PdV₂Ta₆ (No. 71), +0.5% uniaxial strain along [010]; r²SCAN+SOC; calculated band gap: 0.00 eV
U2Rh2Sn (P4/mbm), +1.5% biaxial strain in the (001) plane; r²SCAN; density of states within about 0.2 eV of the Fermi level: 1.281 states/eV per atom; spin polarisation near the Fermi level: 48.23 %; largest spin moment on one atom: 1.799 μB [experimental value: unstrained U2Rh2Sn (P4/mbm): ordered moment = 0.5 μB (single crystal, for U, single-crystal neutron diffraction)]
GaZn₂AgO₄ (No. 40); r²SCAN; formation energy: -1.43 eV per atom
PdZr₆Se₂ (No. 189), at 5 GPa; LDA; density of states within about 0.2 eV of the Fermi level: 0.584 states/eV per atom
SnZnV₄C₂ (No. 187); PET-OMat-S (machine-learned potential); elastic constant C44: 90.55 GPa; Poisson's ratio (Hill average): 0.239; longitudinal speed of sound in a polycrystal: 6.307 km/s; transverse speed of sound in a polycrystal: 3.695 km/s; elastic Debye temperature: 521.2 K
Pb₃InAg₄Ba₂ (No. 115); PBEsol (remark: without LO-TO splitting); highest zone-center phonon frequency: 140 cm⁻¹
BaSeP₂O₈ (No. 12), -4.5% biaxial strain in the (001) plane, other dimensions held; r²SCAN; energy relative to the unstrained cell: 38.16 meV/atom; mean in-plane stress, positive in tension: -10.10 GPa
CdSn₂Pb₃Te₆ (No. 12), at 1.5 GPa; PBEsol; volume: 30.6 Å³ per atom
ScYCs₂S₄ (No. 164); rSCAN; mean electron effective mass: 0.62 electron masses
LuYH₂O₂S₂ (No. 6); SCAN; onset of strong absorption (10 per μm): 4.019 eV; reflectance at 589 nm: 15.73 %; refractive index at 589 nm: 2.315; extinction coefficient at 589 nm: 0.000; refractive index at 193 nm: 2.225; extinction coefficient at 193 nm: 1.315
HgSn₂Pb₃Te₆ (No. 12); HSE06; lowest optical phonon at the zone centre (negative if imaginary): -29.90 cm⁻¹
Co₃P₂O₈ (No. 2); PBEsol+SOC; net magnetic moment: 0.69 μB per atom
NiAlMo₈Ti₂ (No. 2); EAM (force field); volume: 15.7 Å³ per atom
AuIr₅ (No. 123); LDA; density of states within about 0.2 eV of the Fermi level: 0.890 states/eV per atom
MgZn2O3 (P-3m1), +1.6% biaxial strain in the (0001) plane; WC; calculated band gap: 1.47 eV [experimental value: MgZn2O3 (alloy, P63mc): band gap = 3.99 eV (film, optical transmission)]
ordered Hf₀.₅Ti₀.₅MoO₅ (No. 2), +1.6% uniaxial strain along [001]; r²SCAN; longest distance from Hf to its first shell of neighbours: 2.128 Å; mean transverse strain: -0.270 %
GaBN2 (Aem2); rev-vdW-DF2; mean electron effective mass: 0.54 electron masses
CuTe (cupric telluride) (No. 136); r²SCAN; density: 6.303 g/cm³; mean distance to the nearest neighbour: 2.535 Å; lattice constant a: 6.854 Å; lattice constant c: 4.287 Å; mean distance from the Cu site to its 4 nearest neighbours: 2.537 Å [experimental value: CuTe (orthorhombic, Pmmn): density = 7.09 g/cm³ (298 K)]
PtSi₂ (No. 58); HSE06; calculated band gap: 0.00 eV
HfZrSn2S8 (C2/m), +1.2% biaxial strain in the (001) plane; PBEsol; calculated band gap: 0.23 eV
Ti₂BN (No. 63), +1.5% uniaxial strain along [010]; PET-OMat-S (machine-learned potential); energy relative to the unstrained cell: 2.319 meV/atom; uniaxial stress, positive in tension: 4.769 GPa
ordered Zr₃Hg₀.₅Zn₀.₅ (No. 200); PET-OMat-S (machine-learned potential); shear modulus (Hill average): 55.01 GPa; Young's modulus (Hill average): 139.1 GPa; elastic constant C11: 222.9 GPa; elastic constant C12: 36.00 GPa; elastic constant C44: 38.01 GPa; Poisson's ratio (Hill average): 0.264
RbGeCl3 (Amm2); LDA (remark: doubtful: it includes the strain energy of another functional's geometry); formation energy: -1.45 eV per atom
Pb4HgSTe4 (I4mm); PBEsol; volume: 30.8 Å³ per atom
CO₂ (carbon dioxide) (No. 60), at 4.5 GPa; HSE06+D3; mean electron effective mass: 0.76 electron masses
In₃P₂As (No. 139); r²SCAN; density of states within about 0.2 eV of the Fermi level: 0.495 states/eV per atom
Pb2ScTaO6 (Pmm2); r²SCAN; density: 8.850 g/cm³; mean distance to the nearest neighbour: 2.050 Å; lattice constant a: 4.024 Å; lattice constant b: 8.140 Å; lattice constant c: 4.218 Å; mean distance from the Sc site to its 6 nearest neighbours: 2.098 Å
HNiOCl (No. 8), spins parallel; M06-SX; largest spin moment on one atom: 1.716 μB
Pt₃TiS₄Se₄ (No. 156), at 1 GPa; rev-vdW-DF2; calculated band gap: 0.00 eV
ordered MgSe₀.₅S₀.₅ (No. 115), -3% uniaxial strain along [100]; GLLB-SC; mean electron effective mass: 0.29 electron masses
Cu₄Au₃Si (No. 123), at 3 GPa; r²SCAN; volume: 13.8 Å³ per atom
BaCa2Sn (Cmcm); r²SCAN; density of states within about 0.2 eV of the Fermi level: 0.352 states/eV per atom